| Formula | Symmetry | System | Method | Remark | Result | measured |
|---|---|---|---|---|---|---|
| Al2TeSe | #160 | 2D slab, 2-layer-thick film | r²SCAN+rVV10 | - | calculated minimum direct band gap 2.305 eV | - |
| ZrV2CN2 | #156 | (11-20)-oriented surface, film 4.5 angstroms in thickness | PW91 | doubtful: it includes the strain energy of another functional's geometry | surface energy 2.43 J/m^2 | - |
| 4H-gallium monoselenide | - | 2D slab, 2-layer-thick film | HSE06@PBE | - | calculated energy band gap 2.34 eV | GaSe (P63mc): band gap = 3.5 eV (film, 1 layer, 77 K, scanning tunnelling spectroscopy) |
| Li2TaNbO6 | #148 | (11-20)-oriented surface, film 7.7 angstroms in thickness | PBE | - | electron affinity χ 4.21 eV | - |